First-principles data

Q: What does HSE06 give for Al2Ga2NP3 [P3m1]?
A: The computed smallest direct gap is 0.918 eV.

Task: estimate the GGA-PBEsol result for uranium(V,VI) oxide [Cmmm] (+2.25% biaxial strain in the (010) plane).
Answer: longest distance from U to its first shell of neighbours 2.322 Å and strain normal to the (010) plane -1.182 %

Task: estimate the r²SCAN result for L12 Ni3Sn [Pm-3m] (+0.5% biaxial strain in the (001) plane) (remark: doubtful: the average over energy may be far from the value at the Fermi level itself, and can even change the other way).
Answer: density of states within about 0.2 eV of the Fermi level 0.680 states/eV per atom

Q: What does LDA give for C10H6Br2AuI4N2 [P-1]?
A: The computed band gap is 0.00 eV.

Task: estimate the HSE06@PBE result for LaSeF [P63/mmc] (+2% biaxial strain in the (0001) plane, other dimensions held).
Answer: computed band gap 2.85 eV
When unstrained LaSeF (P63/mmc) is measured, the band gap is 2.81 eV (powder, diffuse reflectance).

Task: estimate the r²SCAN result for BaFe2O6Sr [P4/mmm] (+2.25% shear strain between [001] and [100]) (remark: doubtful).
Answer: spin polarisation near the Fermi level 29.78 %

Task: estimate the r²SCAN result for Ce2FeNNi [P4/mmm].
Answer: elastic constant C33 338.2 GPa, elastic constant C44 10.17 GPa and Poisson's ratio (Hill average) 0.386

Q: What does r²SCAN give for Y2Au2ZnHg2 [P-1] (P-1 order with 75% unlike pairs)?
A: The volume is 21.6 Å³ per atom.

Q: What does GGA-PBEsol give for Mn2Zn3Zr [P4/mmm] (-2% biaxial strain in the (001) plane)?
A: The density of states within about 0.4 eV of the Fermi level is 0.669 states/eV per atom, the largest spin moment on one atom is 3.221 μB, the energy relative to the unstrained cell is 2.284 meV/atom and the mean in-plane stress, positive in tension is -1.357 GPa.

Task: estimate the optB88-vdW result for Fe5GaMn2 [I4/mmm] (remark: doubtful: it includes the strain energy of another functional's geometry).
Answer: energy of formation 0.01 eV per atom

Task: estimate the r²SCAN result for Co6Ge6Ti [P6/mmm] (-2.25% uniaxial strain along [0001]).
Answer: mean transverse strain 0.731 %

Task: estimate the MS-PBEl result for Nb6NiPt [Pm-3] (remark: doubtful: it includes the strain energy of another functional's geometry).
Answer: energy of formation -0.27 eV per atom

Q: What does r2SCAN+SOC give for Ag3La4Pd [Pmm2] (-0.75% biaxial strain in the (001) plane)?
A: The density of states within about 0.2 eV of the Fermi level is 0.879 states/eV per atom.

Q: What does LDA give for O3PSr [I4/mmm]?
A: The energy of formation is -2.55 eV per atom.

Q: What does LDA give for Br6CdCrIn [P312] (remark: doubtful)?
A: The hole mass (harmonic mean over directions) is 1.413 m_e.

Q: What does r²SCAN give for FMoTe2 [R-3m] (remark: doubtful: a missing or small moment may come from starting with too little spin, or none)?
A: The energy of formation is -0.41 eV per atom.

Q: What does MACE-MPA-0 (machine-learned potential) give for Li5PS [P4/mmm]?
A: The bulk modulus is 41 GPa.

Task: estimate the LDA result for Cl6GaTi [R-3].
Answer: density of states within about 0.2 eV of the Fermi level 0.313 states/eV per atom, shear modulus (Hill average) 30.57 GPa, Young's modulus (Hill average) 74.83 GPa, elastic constant C11 77.80 GPa, elastic constant C12 18.53 GPa and elastic constant C13 31.35 GPa

Q: What does SG4 give for Ag2MgY [P4/mmm]?
A: The energy of formation is -0.25 eV per atom.

Q: What does PBEsol+DMFT give for PtPd2Cu6 [C2/m]?
A: The largest lasting moment of a d shell in the paramagnet is 0.000 μB, the largest instantaneous moment of a d shell is 0.576 μB and the mass enhancement of the quasiparticles is 1.006.

Q: What does vdW-DF-C09 give for CrFCl2 [Immm] (+1% biaxial strain in the (001) plane) (remark: doubtful)?
A: The mean electron mass is 0.94 electron masses.

Q: What does r²SCAN give for La2MgO6Zr [R-3] (+0.5% biaxial strain in the (0001) plane)?
A: The computed smallest direct gap is 4.791 eV.

Q: What does GGA-PBEsol give for La2NiO4 [I4/mmm] (+5.4% shear strain between [100] and [001]) (remark: not the ground state)?
A: The net moment is 0.07 μB per atom.

Task: estimate the r²SCAN result for Hg3PbTe4 [P-43m].
Answer: volume 38.7 Å³ per atom